Simulation summary

Task: estimate the DFT-PBEsol result for the Y-Au-Mg compound Y2AuMg in Fm-3m, #225 (+1% (111) biaxial strain).
Answer: volume 24 Å^3/atom

Task: estimate the PET-OMAD-S (machine-learned potential) result for Sc4InC2Pb in P-6m2, #187.
Answer: volume 18 Å^3/atom

In experiments on PuSb (Fm-3m), the volume is 30.39 Å³/atom (diffraction).
Task: estimate the DFT (r2SCAN) result for plutonium antimonide (PuSb) in P63/mmc, #194.
Answer: volume 32 Å^3/atom

Q: What does DFT-PBEsol give for cubic SnTiO3 in Pm-3m (started as Pmmm)?
A: The volume is 12 Å^3/atom.